{"formula": "manganese dioxide", "sg": "P4₂nm", "case": "at 12 GPa", "xc": "DFT-r2SCAN", "magnetic moment [Bohr magnetons per atom]": 0.00}
{"formula": "cubic double perovskite Ba₂CaOsO₆", "case": "+1% biaxial strain in the (111) plane", "xc": "revTPSS", "remark": "not the ground state", "magnetic moment [Bohr magnetons per atom]": 0.20}
{"formula": "titanium vanadium oxide TiVO₄", "sg": "Pc", "case": "+1.5% biaxial strain in the (001) plane", "xc": "DFT (LDA)", "magnetic moment [Bohr magnetons per atom]": 0.16}
{"formula": "calcite-type ferric borate", "case": "+0.8% uniaxial strain along [0001]", "xc": "DFT (LDA)", "remark": "not the ground state", "magnetic moment [Bohr magnetons per atom]": 0.98}
{"formula": "CsCl-type CoHf", "xc": "vdW-DF", "remark": "not the ground state; doubtful: the cell isn't fully relaxed", "magnetic moment [Bohr magnetons per atom]": 0.43}
{"formula": "rubidium nickel tin oxide RbNiSnO₄", "sg": "Pnma", "xc": "DFT-r2SCAN", "magnetic moment [Bohr magnetons per atom]": 0.00}
{"formula": "MnZn₃ intermetallic", "sg": "Pm3̄m", "xc": "DFT (LDA)", "remark": "not the ground state", "magnetic moment [Bohr magnetons per atom]": 0.54}
{"formula": "α-BFO", "case": "at 1.5 GPa", "xc": "PBEsol+U", "magnetic moment [Bohr magnetons per atom]": 0.00, "experimental value": "BiFeO3 (perovskite): saturation moment per atom 0.01 μB (in a saturating field, 5 K, weak ferromagnetism of canted antiferromagnet, epitaxial film, SQUID magnetometry)"}
{"formula": "cobalt rhodium arsenide CoRhAs", "sg": "P6̄2m", "xc": "DFT-PBEsol", "magnetic moment [Bohr magnetons per atom]": 0.37}
{"formula": "L10 NiFe", "case": "+3% biaxial strain in the (110) plane", "xc": "DFT-r2SCAN", "magnetic moment [Bohr magnetons per atom]": 1.73, "experimental value": "unstrained NiFe (alloy, Fm-3m): saturation moment per atom 1.64 μB (magnetic induction)"}
{"formula": "manganese iron oxide MnFeO₃", "sg": "R3c", "case": "at 3 GPa", "xc": "DFT-PBE", "magnetic moment [Bohr magnetons per atom]": 1.48}
{"formula": "FeCo3", "sg": "P4/mmm", "case": "-1% biaxial strain in the (001) plane", "xc": "DFT-PBEsol", "magnetic moment [Bohr magnetons per atom]": 1.80}
{"formula": "cobalt vanadium arsenide CoVAs₂", "sg": "Pmn2₁", "xc": "DFT-PBE", "magnetic moment [Bohr magnetons per atom]": 0.44}
{"formula": "barium manganite", "sg": "R3m", "case": "+4.5% biaxial strain in the (0001) plane", "xc": "DFT-HSE06", "magnetic moment [Bohr magnetons per atom]": 0.20}
{"formula": "niobium manganese phosphide NbMnP", "sg": "Pnma", "case": "-2% uniaxial strain along [010]", "xc": "DFT-PBE", "magnetic moment [Bohr magnetons per atom]": 0.38}
{"formula": "Ba₂FeB₂O₆", "sg": "P2₁/c", "xc": "PBE+U", "magnetic moment [Bohr magnetons per atom]": 0.36}
{"formula": "MnFe2Si", "sg": "Fm-3m", "case": "-2% uniaxial strain along [111]", "xc": "DFT-PBEsol", "magnetic moment [Bohr magnetons per atom]": 0.75, "experimental value": "unstrained MnFe2Si (L2_1, Fm-3m): saturation moment per atom 0.6 μB (5 K, bulk, prepared at 900 C)"}
{"formula": "Ni₂PtPd intermetallic", "sg": "C2/m", "xc": "DFT-PBEsol", "magnetic moment [Bohr magnetons per atom]": 0.51}
{"formula": "VIrO4", "sg": "I41md", "xc": "PBE+U", "magnetic moment [Bohr magnetons per atom]": 0.29}
{"formula": "Ti2VS2Se4", "sg": "P3m1", "case": "+1.5% uniaxial strain along [1-100]", "xc": "DFT (LDA)", "magnetic moment [Bohr magnetons per atom]": 0.09}
{"formula": "B20 manganese monosilicide", "xc": "DFT-PBE", "magnetic moment [Bohr magnetons per atom]": 0.46, "experimental value": "saturation moment per atom 0.2 μB (cubic B20, single crystal, SQUID magnetometry)"}
{"formula": "sodium nickel niobium oxide NaNiNbO₄", "sg": "P4₃22", "xc": "PBE+U", "magnetic moment [Bohr magnetons per atom]": 0.00}
{"formula": "strontium hafnium manganese oxide Sr₃HfMn₂O₉", "sg": "P4mm", "case": "-2.25% biaxial strain in the (001) plane", "xc": "DFT-r2SCAN", "magnetic moment [Bohr magnetons per atom]": 0.00}
{"formula": "GdCuAl", "sg": "P63mc", "case": "on the lattice of GdCuSn", "xc": "DFT-PBE", "magnetic moment [Bohr magnetons per atom]": 2.45, "experimental value": "unstrained GdCuAl (Fe2P type, P-62m): saturation moment per atom 2.33 μB (printed per rare-earth atom)"}
{"formula": "zirconium iron germanide ZrFeGe₂", "sg": "Immm", "xc": "DFT-PBE", "magnetic moment [Bohr magnetons per atom]": 0.33}
{"formula": "Cr2HF", "sg": "P-4m2", "xc": "DFT-PBE", "remark": "not the ground state", "magnetic moment [Bohr magnetons per atom]": 1.37}
{"formula": "tetrairon nitride", "sg": "P4̄3m", "xc": "DFT-PBEsol", "magnetic moment [Bohr magnetons per atom]": 1.41, "experimental value": "Fe4N (cubic, Pm-3m): saturation moment per atom 1.78 μB (low temperature)"}
{"formula": "niobium vanadium selenide Nb₄VSe₈", "sg": "P6₃/mmc", "case": "at 4 GPa", "xc": "r2SCAN+D3(BJ)", "magnetic moment [Bohr magnetons per atom]": 0.14}
{"formula": "lanthanum nickel oxide La₂NiO₄", "sg": "I4/mmm", "xc": "vdW-DF2", "magnetic moment [Bohr magnetons per atom]": 0.15}
{"formula": "CoNi intermetallic", "sg": "Pm3̄m", "xc": "r2SCAN+rVV10", "magnetic moment [Bohr magnetons per atom]": 1.31, "experimental value": "Co0.5Ni0.5 (alloy, Fm-3m): saturation moment per atom 1.14 μB"}
{"formula": "NaMn₇O₇F", "sg": "P3m1", "case": "-1.6% uniaxial strain along [0001]", "xc": "DFT-PBE", "remark": "not the ground state", "magnetic moment [Bohr magnetons per atom]": 2.19}
{"formula": "LaSVO₆", "sg": "C2/c", "xc": "DFT-r2SCAN", "magnetic moment [Bohr magnetons per atom]": 0.22}